According to GGA-PBEsol, hexagonal CoPdS2 (cobalt palladium sulfide) (P-6m2, No. 187) has a near-Fermi-level density of states (DOS, window half-width ≈ 0.2 eV) of 0.682 states/eV per atom, an average vF of 3.355 10⁵ m/s, a GH of 44.63 GPa, an E_VRH of 120.1 GPa, an elastic stiffness constant C11 of 154.8 GPa and an elastic stiffness constant C12 of 84.94 GPa.

According to r²SCAN, C15 Fe2Zr (Fd-3m, No. 227) has a ΔHf of -0.20 eV atom⁻¹. Measurements on it find a formation enthalpy of -75 kJ/mol (298.15 K, value recommended from a review of earlier thermodynamic measurements).

At the HSE06 level, tetragonal tungsten (I4/mmm, No. 139) shows a theoretical Eg of 0.00 eV. In the lab, W (Im-3m) shows a band gap of 0 eV (a metal, no gap).

According to WC, tetragonal caesium niobate (P4mm, No. 99) has a ΔHf of -2.54 eV atom⁻¹.

According to BEEF-vdW, trigonal PbMg2Cl6 (lead magnesium chloride) (P-31m, No. 162) (shear strain of +3.38% between the [1-100] and [11-20] directions) has a median energy of optical transitions of 9.006 eV, an E_strain of 1.518 meV/atom and a shear stress σs of 0.547 GPa.

According to GGA-PBEsol, tetragonal Ru-Cu-Ni compound RuCu3Ni5 (I-4m2, No. 119) has a net magnetization of 0.42 μB/atom.

At the rMS-RPBEl level, monoclinic RhSnTe (rhodium tin telluride) (P2_1/c, No. 14) (P = 1.5 GPa) shows a theoretical Eg of 0.21 eV.

At the r²SCAN level, tetragonal ZrBa2S2Te2 (I4/mmm, No. 139) (+3% uniaxial deformation along [001], cell otherwise fixed) shows an E_strain of 5.736 meV/atom and a σ_uniaxial (tensile > 0) of 1.874 GPa.